Simulation summary

In2PAs in P3m1 by r2SCAN => lattice parameter a 3.917 Å, c 6.679 Å
TiV3 in P4/nmm, (100) surface, 6.0 Å film by LDA => density of states within about 0.2 eV of the Fermi energy 1.719 states/eV per atom
Au2SnBi in P-6m2, #187, (11-20) surface plane, 6.7 Å thick by r2SCAN+SOC (remark: doubtful: it includes the strain energy of another functional's geometry) => surface energy γ 0.6 J m⁻²
calcium iodide in R-3m, #166, 2D sheet, 4 monolayers by HSE06+D3 => electron affinity 2.5 eV
IrAsTe in P213, Sb substituting for As, 1 in 8 by LDA => calculated largest energy gap near the Fermi level 0.883 eV, calculated HOMO-LUMO gap 0.883 eV
rock-salt ZrN in Fm-3m, Ca substituting for Zr, 1 in 27 by r2SCAN (remark: doubtful) => ΔE_sub 0.8 eV
YSc2N3 in Cmcm, #63 by PET-MAD-S 1.6 (machine-learned potential) => wavenumber of the lowest-lying optical phonon at the Brillouin zone centre (negative if imaginary) 154.8 cm⁻¹
MoPd9Ag2 in P4/mmm, #123, Cd(Ag), 1-in-4 replacement by vdW-DF-C09 (remark: doubtful: it includes the strain energy of another functional's geometry) => ΔE_sub -1.0 eV
A-type yttria, W(Y), 1-in-18 replacement by LDA => cell spin magnetic moment 3.001 μ_B, maximum local spin moment 2.192 μ_B
Ti3Ag2 in I4/mmm, #139, V(Ti)⁰ (next to 8 Ti), supercell of 25 atoms, under silver-rich conditions by MACE-MPA-0 (machine-learned potential) (remark: doubtful: it relaxed to a cell whose proportions differ from the given one's by over 8%) => formation energy 1.8 eV
TaNbMo4P6 in P-6m2, Sb substituting for P (next to 3 Mo and 3 Ta), 1 in 18 by r2SCAN => ΔE_sub 2.7 eV
CuPS3 in P4_2/mnm, #136, Pt(Cu), 25% Pt-doped by PBEsol => calculated largest energy gap near the Fermi level 0.778 eV, calculated HOMO-LUMO gap 0.000 eV [experiment: undoped CuPS3 (P42/mnm): band gap 2.2 eV (298 K, UV-vis diffuse reflectance)]
ScAu4Zn2Al in R-3m, #166, V(Sc)⁰, relative to the pure elements, supercell of 32 atoms by PET-OMAD-S (machine-learned potential) => formation energy 2.6 eV
Mn2Co in I41/amd by r2SCAN (remark: not the ground state; doubtful: it relaxed to a cell whose proportions differ from the given one's by over 8%) => calculated band-gap energy 0.0 eV
Y3Ag2Si4 in C2/m, #12, Si(i)⁰, periodic cell with 27 atoms by r2SCAN+SOC => density of states within about 0.4 eV of the Fermi energy 0.307 states/eV per atom
Sc4Bi2O in I4/mmm, #139, (100) surface plane, 10.7 Å thick by r2SCAN => work function φ 3.5 eV